First-principles data

Within GW (G0W0 from PBE), wurtzite lithium fluoride (P63mc) ((11-20) biaxial strain, ε = +1%) is found to have a theoretical smallest direct gap of 11.98 eV. When unstrained LiF (Fm-3m) is measured, the band gap is 14.2 eV (bulk).
Cd5Pb3Te8 (Cm) (on the lattice of Cd5Hg3Te8) was studied in PBE+D3(BJ), where its theoretical smallest direct gap equals 0.998 eV.
Within PBEsol, ZrCoBi (F-43m) (uniaxially strained by +0.75% along [110]) is found to have a lowest optical phonon at the zone centre (negative if imaginary) of 176.6 cm⁻¹, a mean electronic relative permittivity of 20.17 and a long-wavelength refractive index (mean over directions) of 4.491.
Within HSE06@PBE, RbBe2BO3F2 (R32) (using the CsBe2BO3F2 cell parameters) is found to have a theoretical smallest direct gap of 7.442 eV. Measurements on unstrained RbBe2BO3F2 (R32) find an optical gap of 7.75 eV (UV absorption edge).